First-principles data

r2SCAN with HSE06 band edges run on In₅RbS₈ (C2/m), native indium interstitial (remark: further charges may be stable) finished: (3+/+) defect level above the top of the valence band = 1.67 eV, (3+/+) defect level below the bottom of the conduction band = 0.66 eV
r2SCAN run on wurtzite GaN (P63mc), Mg on Ga's site next to a vacancy of Ga (remark: the host may rearrange around Mg_Ga–v_Ga(+1); the host may rearrange around Mg_Ga–v_Ga(0); Mg_Ga–v_Ga can rearrange into a lower defect) finished: (+/0) defect level above the top of the valence band = 0.35 eV
r2SCAN run on gallium phosphide, migration of the S_P–V_P pair, zinc-blende, doubly positive (remark: The guest and the vacancy have formal charges of one sign, so they may repel, and be kept together only by the definition; this method missed its lab check) finished: migration energy E_m for 3D transport = 2.59 eV
r2SCAN run on KVO₂(SO₄)·3H₂O (P2₁) finished: theoretical band gap E_g = 3.29 eV
HSE06 run on NbVF6 (P-1), (110) surface, ending in F over F and F, from the bulk band edges finished: ionization potential = 5.54 eV
r2SCAN with HSE06 band edges run on AlInN₂ (Pna2₁), manganese-for-indium substitution finished: (2+/+) defect level above the top of the valence band = 1.02 eV, (2+/+) defect level below the bottom of the conduction band = 1.76 eV, (+/0) defect level above the top of the valence band = 1.43 eV, (+/0) defect level below the bottom of the conduction band = 1.35 eV, (0/-) defect level above the top of the valence band = 2.02 eV, (0/-) defect level below the bottom of the conduction band = 0.75 eV
r2SCAN run on C (Fd-3m), interstitial C finished: (+/0) defect level above the top of the valence band = 0.59 eV, (0/-) defect level above the top of the valence band = 3.67 eV, (-/2-) defect level above the top of the valence band = 4.73 eV
r2SCAN+rVV10 run on Tm₂(C₂O₄)₃·6H₂O (P1̄), (112)-oriented surface, 2 O termination above H, from the bulk band edges (remark: 4f levels left out) finished: EA = 3.19 eV
r2SCAN run on Na2ZnS2 (Ibam), (110) surface, ending in Na over S, from the bulk band edges finished: ionization potential = 3.93 eV
HSE06 run on disilicon dinitride oxide (Cmc2₁), arsenic-for-nitrogen substitution (remark: further charges may be stable) finished: ZPL (e⁻ capture at q = +1) = 5.69 eV, relaxation energy E_rel (electron capture, initial charge +1) = 1.02 eV, average phonon energy for electron capture in charge state +1 = 73 meV, S (Huang–Rhys, lower bound) for e⁻ capture at q = +1 = 14.0, classical barrier for nonradiative electron capture in the +1 charge state = 5.31 eV, vertical emission energy for radiative electron capture by the +1 state = 4.66 eV
r2SCAN+U+rVV10 run on CoAgF₆ (P1̄), (010)-oriented surface, F termination above F and F finished: tensile surface stress τ averaged over in-plane directions = 0.1 N/m
r2SCAN run on low quartz (silica), carbon-gallium pair (C_Si–Ga_Si) (remark: the host may rearrange around C_Si–Ga_Si(+1)) finished: (+/0) defect level above the top of the valence band = -0.05 eV
HSE06 run on defect chalcopyrite zinc gallium telluride, neodymium-for-zinc substitution (remark: 4f levels left out) finished: (+/0) defect level above the top of the valence band = 1.52 eV, (+/0) defect level below the bottom of the conduction band = 0.28 eV
r2SCAN run on C15 TaCo2 (Fd-3m), dilute Mn solute (remark: it replaces Ta) finished: dissolution energy at saturation = 0.08 eV, volume difference relative to the pure host = -3.1 Å³ per solute atom, impurity moment μ_imp = 3.7 Bohr magnetons
r2SCAN run on Nb4WMo3 (P4/mmm), (100) surface, ending in 4 Nb over WMo3 finished: workfunction = 3.77 eV
r2SCAN with HSE06 band edges run on LuYO₄ (Cm), lutetium vacancy (remark: further charges may be stable) finished: number of unpaired spins in charge state -2 = 1, number of unpaired spins in charge state -3 = 0.00
r2SCAN with HSE06 band edges run on NbLaCa₂O₆ (Pc), fluorine-for-oxygen substitution, site 2a: 0.97 0.47 0.81 (remark: further charges may be stable) finished: number of unpaired spins in charge state +1 = 0.00, number of unpaired spins in charge state 0 = 1
r2SCAN with HSE06 band edges run on yttrium scandate (Ibca), oxygen vacancy, 16f site at (0.12, 0.11, 0.16) (remark: further charges may be stable) finished: free-to-bound emission linewidth at 300 K (hole capture in charge state +1) = 0.66 eV
r2SCAN with HSE06 band edges run on Li2PtH6 (Fm-3m), H vacancy, in equilibrium with the phases into which the crystal would decompose finished: defect formation energy of the +1 charge state for E_F at the valence band edge = -1.46 eV, defect formation energy of the 0 charge state for E_F at the valence band edge = 1.02 eV, defect formation energy of the -1 charge state for E_F at the valence band edge = 4.08 eV
r2SCAN with HSE06 band edges run on Li2SrGeS4 (I-42m), Mg on Li's site (remark: further charges may be stable) finished: number of unpaired spins in charge state +1 = 0.00, number of unpaired spins in charge state 0 = 1
r2SCAN run on LaCu₀.₂₅Pt₀.₇₅Ge₂ (Cmcm), randomly substituted solid solution finished: volume = 20.9 Å³ per atom
HSE06 run on Ga₆Sr₅O₁₄ (P2₁/c), (001)-oriented surface, half a plane of Sr termination above Sr, from the bulk band edges finished: ionization potential = 3.75 eV
r2SCAN with HSE06 band edges run on scheelite SrWO4 (I41/a), La on Sr's site, in the growth that favours it most (remark: further charges may be stable) finished: formation energy with the Fermi level at midgap = -1.13 eV
r2SCAN run on Ga₂Nb₃ (P4/mbm), (100)-oriented surface, Nb termination above Ga finished: workfunction = 3.58 eV
r2SCAN+rVV10 with HSE06 band edges run on Bi₄Se₃S₃ (Pmc2₁), sulfur-on-selenium antisite defect, Wyckoff position 2a at (0, 0.38, 0.54), chemical potentials most favourable to the defect (remark: further charges may be stable) finished: defect formation energy of the +2 charge state for E_F at the valence band edge = -0.76 eV, defect formation energy of the 0 charge state for E_F at the valence band edge = 0.00 eV
r2SCAN run on PdSrP (P6₃/mmc), (101̄0)-oriented surface, half a plane of Sr termination above PdP finished: workfunction = 2.52 eV
r2SCAN run on Cu3Au-type SnPt₃, (100)-oriented surface, half a plane of PtSn termination above 2 Pt finished: tensile surface stress τ averaged over in-plane directions = 1.5 N/m
HSE06 run on PtAsP (P2₁3), (210)-oriented surface, P termination above half a plane of Pt, As, As and As, from the bulk band edges finished: ionization potential = 5.57 eV
r2SCAN+rVV10 with HSE06 band edges run on Tb₂BaS₄ (Pnma), chromium-for-terbium substitution, 4c site (0.08, 0.25, 0.9) (remark: further charges may be stable) finished: number of unpaired non-4f electrons (q = 0) = 3, number of unpaired non-4f electrons (q = -1) = 4
r2SCAN run on Ca6InO8 (Fm-3m), (100) surface, ending in O over Ca4O2 finished: workfunction = 4.49 eV
r2SCAN run on Pb₂NbO₈Se₂Cl (P2₁) finished: volume = 16.8 Å³ per atom; vs experiment: volume = 16.40 Å³/atom (293 K, diffraction)
r2SCAN run on CdPt₃ (Cmmm), (110)-oriented surface, PtCd termination above 2 Pt finished: workfunction = 4.81 eV